SrSc2S4 (Pnma): theory against experiment

Volume
- calculated, r²SCAN: 21.71 Å³/atom
- calculated, r²SCAN+rVV10: 21.46 Å³/atom
- calculated, HSE06: 21.61 Å³/atom
- measured: 21.44 Å³/atom (diffraction)